Computed values

## In4MgAs4Se in R3m
PBEsol+D3(BJ) results
E_f: -0.3 eV per atom

## In5N2PSbAs in Cm
SevenNet-l3i5 (machine-learned potential) results
E_f: 0.1 eV per atom

## Nb3S3SeTe2 in Cm
r²SCAN results
remark: doubtful: it includes the strain energy of another functional's geometry
E_f: -0.9 eV per atom

## RbTl2CO3F in P21/m
SevenNet-0 (machine-learned potential) results
E_f: -1.6 eV per atom

## Y2InCu3 in P4mm
r²SCAN results
E_f: -0.2 eV per atom

## CuTiZr in Imma
LDA results
remark: doubtful: it includes the strain energy of another functional's geometry
E_f: 0.0 eV per atom

## B3PAsSb in P3m1
PET-MAD-S 1.6 (machine-learned potential) results
E_f: 0.0 eV per atom

## Rh3Nb2V in P4/mmm
SevenNet-l3i5 (machine-learned potential) results
E_f: -0.4 eV per atom

## Ag3Cu in P-6m2
MS-PBEl results
E_f: 0.1 eV per atom

## Hg4O2TeS in Cm
LDA results
remark: doubtful: it includes the strain energy of another functional's geometry
E_f: -0.3 eV per atom

## NbCuSn in P63/mmc
MS2 results
remark: doubtful: it includes the strain energy of another functional's geometry
E_f: -0.1 eV per atom

## YBaTe2F in P4/mmm
AM05 results
remark: doubtful: it includes the strain energy of another functional's geometry
E_f: -2.3 eV per atom

## SrCaTe6 in P-4
r2SCAN+SOC results
E_f: -0.8 eV per atom

## AuSn2 in R-3m
GGA-PBEsol results
E_f: -0.2 eV per atom
experiment: AuSn2 (Pbca): formation enthalpy = -42.5 kJ/mol (by solution calorimetry)

## TaLaO4 in P4/nbm
MACE-MPA-0+D3(BJ) (machine-learned potential) results
E_f: -3.4 eV per atom

## Ba3Ca in P-6m2
vdW-DF3-opt1 results
E_f: 0.0 eV per atom

## SnCsP in R3m
GGA-PBEsol results
E_f: -0.4 eV per atom

## In2Ga4Sb5P in Cm
r²SCAN results
E_f: -0.2 eV per atom

## Ni2PtTi in P4/mmm
r²SCAN results
E_f: -0.7 eV per atom

## Pb2Zn5S5Te2 in R3m
r²SCAN results
E_f: -0.6 eV per atom

## ZnCd3Se2Te2 in R3m
rVV10 results
E_f: -0.5 eV per atom

## CdSnSe2 in P4/mmm
HSE06 results
E_f: -0.5 eV per atom

## SnPtMg2 in P4/mmm
LDA results
E_f: -0.5 eV per atom

## GaPd2Pt in Fmmm
r²SCAN results
E_f: -0.5 eV per atom